Computed values

YCu4 (I4/mmm), Lu substituting for Y, 16.7% Lu
functional: r2SCAN meta-GGA
length of lattice vector a: 5.809 Å
c lattice constant: 4.479 Å
average distance from the impurity site to the 16 nearest atoms: 2.960 Å
change in cell volume per atom: -0.655 %

CeCoGeH, slab model of the (100) surface, roughly 10 angstroms thick
functional: DFT (PBEsol)
length of lattice vector a: 3.962 Å
b-axis lattice constant: 7.200 Å
separation of the outermost nuclei along the surface normal: 8.161 Å

CoPt3 (Pmmm), Ni substituting for Co, 1 in 8
functional: DFT (PBEsol)
length of lattice vector a: 2.709 Å
b-axis lattice constant: 3.803 Å
c lattice constant: 5.472 Å
average distance from the impurity site to the 12 nearest atoms: 2.698 Å
change in cell volume per atom: -0.038 %

Al6AsP2Sb3 (P3m1, #156), Sb-site Se (site 1 of 3), site fraction 1/12
functional: r2SCAN meta-GGA
length of lattice vector a: 4.125 Å
c lattice constant: 20.34 Å
average distance from the impurity site to the 4 nearest atoms: 2.586 Å
change in cell volume per atom: -0.923 %

chalcopyrite silver aluminium sulfide, Ag-site Sc, site fraction 1/8
functional: r2SCAN meta-GGA
length of lattice vector a: 5.752 Å
c lattice constant: 10.35 Å
average distance from the impurity site to the 4 nearest atoms: 2.574 Å
change in cell volume per atom: 0.835 %

Ir3PtGa4 (P4/mmm)
functional: r2SCAN meta-GGA
length of lattice vector a: 2.902 Å
c lattice constant: 13.43 Å
crystal density: 15.43 g/cm³
avg. NN distance rNN: 2.634 Å
minimum interatomic distance: 2.618 Å

Pt8Au (I4/mmm), Pd substituting for Pt (next to 1 Au and 11 Pt), 1 in 24
functional: r2SCAN meta-GGA
length of lattice vector a: 8.384 Å
c lattice constant: 3.970 Å
average distance from the impurity site to the 12 nearest atoms: 2.790 Å
change in cell volume per atom: -0.117 %

hexagonal gallium(III) sulfide, S-site C (site 3 of 3), site fraction 1/18
functional: r2SCAN meta-GGA
length of lattice vector a: 6.466 Å
c lattice constant: 18.07 Å
average distance from the impurity site to the 2 nearest atoms: 1.917 Å
change in cell volume per atom: -0.628 %

TiMo4S8Se2, Fe substituting for Mo (site 2 of 4) in a sheet, 1 in 8
functional: DFT (PBEsol)
length of lattice vector a: 3.188 Å
b-axis lattice constant: 13.82 Å
separation of the outermost nuclei along the surface normal: 3.326 Å
average distance from the impurity site to the 6 nearest atoms: 2.273 Å
change in the in-plane area per atom: -0.951 %

ordered Sn0.5Si0.5O2 (Cmmm, #65), Si-site Ge, site fraction 1/4
functional: r2SCAN meta-GGA
length of lattice vector a: 6.297 Å
b-axis lattice constant: 6.450 Å
c lattice constant: 2.969 Å
average distance from the impurity site to the 6 nearest atoms: 1.911 Å
change in cell volume per atom: 2.029 %

antimonselite (antimony triselenide)
functional: rev-vdW-DF2
length of lattice vector a: 11.90 Å
b-axis lattice constant: 4.019 Å
c lattice constant: 11.45 Å
crystal density: 5.827 g/cm³
avg. NN distance rNN: 2.701 Å
mean layer spacing: 5.949 Å
experiment: a = 11.775, b = 3.975, c = 11.626 Å (orthorhombic, 300 K, Pnma setting, powder XRD, on the paper's own axes), density = 5.81 g/cm³ (300 K)

YHfGe (P4/nmm)
functional: r2SCAN meta-GGA
length of lattice vector a: 4.175 Å
c lattice constant: 7.852 Å